DFT results

With r²SCANh, we obtain for TiSrNa$_2$O$_4$ (space group I$\bar{4}$2m, no. 121) a computed least direct gap of 5.81 eV, a density of 3.64 g/cm³ and an energy above competing phases of 58 meV/atom. With optB86b-vdW, we obtain for MgPtI4 (space group P21/c) a density of 6.11 g/cm³. Calculations on nickel(IV) oxide (space group Pnnm, no. 58) with r²SCAN yield a density of 5.89 g/cm³, a cohesive energy of 4.24 eV/atom and a states at Fermi level of 0.21 per eV per atom. Calculations on Fe$_2$HfP$_2$ (space group Pnma, no. 62) with r²SCAN yield a bulk modulus of 229 GPa. With GGA-PBE, we obtain for dipotassium hexabromorhenate (space group P2$_1$/c, no. 14) a largest atomic moment of 1.91 μB, a magnetisation of 0.00 T and a lead of parallel spins over the best other order of -10 meV per magnetic atom. With r²SCAN, we obtain for AgFeS$_2$O$_8$ (space group C2/m, no. 12) a volume of 12.8 Å³ per atom. Calculations on MnLiSi$_2$O$_6$ (space group C2/c, no. 15) (element: Li) with PBEsol+U+V (each end's U and V by linear response) yield a mean voltage for removing all the Li, by PBEsol+U+V of 4.57 V. Calculations on Al$_5$Li$_4$O$_8$ (space group R3m, no. 160) with r²SCAN yield a formation energy of -2.72 eV per atom. Calculations on manganese(II) chromate (space group P2$_1$/c, no. 14) with HSE yield a formation energy of -1.75 eV per atom. Calculations on potassium dititanate (space group P4/nmm, no. 129) with r²SCAN yield a magnetic moment of 0.00 μB per atom. With HSE, we obtain for Ni$_3$K$_2$Te$_4$ (space group R$\bar{3}$m, no. 166) a computed band gap of 1.14 eV. Calculations on rock-salt RbCl (space group Fm-3m) with GGA-PBEsol yield a rise of pressure for each kelvin at fixed volume and 300 K by PBEsol of 1.84 MPa/K. With HSE, we obtain for La2Mn2Ti2O11 (space group Cm) a computed least direct gap of 2.11 eV. Calculations on Ni$_8$Cs$_9$O$_{17}$ (space group P1, no. 1) with r²SCAN+U yield a formation energy of -1.18 eV per atom. Calculations on Be$_3$EuCaO$_5$ (space group P3, no. 143) with r²SCAN (remark: the magnetic order is undecided) yield a largest atomic moment of 6.57 μB, a magnetisation of 0.69 T and a lead of parallel spins over the best other order of 0.0 meV per magnetic atom. Calculations on BiNiMn (space group P4/nmm, no. 129) with r²SCAN yield a magnetic moment of 1.48 μB per atom. With r²SCAN+U, we obtain for Mn$_4$NF$_5$ (space group C2, no. 5) a density of 4.17 g/cm³ and an energy above competing phases of 128 meV/atom. Calculations on PdY$_2$SrO$_5$ (space group P4/mbm, no. 127) with r²SCAN+rVV10 yield a density of 6.28 g/cm³, an energy above competing phases of 44 meV/atom and a cohesive energy of 6.26 eV/atom. With r²SCAN, we obtain for Mo$_4$Al$_{17}$S$_{32}$ (space group P$\bar{4}$m2, no. 115) (remark: the magnetic order is undecided) a largest atomic moment of 0.18 μB and a magnetisation of 0.01 T. With r²SCAN+U, we obtain for CoLi$_3$O$_4$ (space group Pmn2$_1$, no. 31) a magnetic moment of 0.00 μB per atom. Calculations on potassium antimony hexafluoride (space group R$\bar{3}$, no. 148) with r²SCAN yield a density of 3.12 g/cm³ and a cohesive energy of 3.84 eV/atom. In the lab, KSbF6 (cubic, Ia-3) shows a density of 3.457 g/cm³. Calculations on tetragonal yttrium dicarbide (space group I4/mmm, no. 139) with r²SCAN yield a shear modulus of 47 GPa and a Young's modulus of 124 GPa. Calculations on OsTa$_5$Si$_3$ (space group P6$_3$/mcm, no. 193) with r²SCAN yield a largest atomic moment of 0.46 μB, a magnetisation of 0.00 T, a size of the spin polarisation at Fermi level of 0.0 % and a lead of parallel spins over the best other order of -2 meV per magnetic atom. With HSE, we obtain for HfLuSbO$_6$ (space group P312, no. 149) a formation energy of -2.76 eV per atom. Calculations on silver(I) metaphosphate (space group I$\bar{4}$m2, no. 119) with GGA-PBE yield a magnetic moment of 0.00 μB per atom. Calculations on ReCrZnO$_6$ (space group P4$_2$nm, no. 102) with r²SCAN+rVV10 yield a density of 7.10 g/cm³ and a cohesive energy of 5.30 eV/atom. Calculations on Sr$_3$SiO$_4$I$_2$ (space group C2/c, no. 15) with GGA-PBE yield a volume of 23.4 Å³ per atom. With HSE, we obtain for CdSr$_2$As$_2$ (space group Cmc2$_1$, no. 36) a computed least direct gap of 1.19 eV, a density of 5.00 g/cm³ and an energy above competing phases of -76 meV/atom. With r²SCAN+rVV10, we obtain for Cl$_2$CuFTl (space group Cmme) a largest atomic moment of 0.65 μB, a magnetisation of 0.00 T and a lead of parallel spins over the best other order of -84 meV per magnetic atom. Calculations on LiGeI$_3$ (space group Cm, no. 8) with HSE yield a computed least direct gap of 3.20 eV. With GGA-PBEsol, we obtain for ZnCo$_3$H (space group Pm$\bar{3}$m, no. 221) a density of 8.83 g/cm³ and a states at Fermi level of 1.35 per eV per atom. With r²SCAN+rVV10, we obtain for pyrite-type tin(IV) oxide (space group Pa$\bar{3}$, no. 205) a volume of 11.0 Å³ per atom. Experiment gives SnO2 (P42/mnm) a volume of 11.92 Å³/atom (diffraction).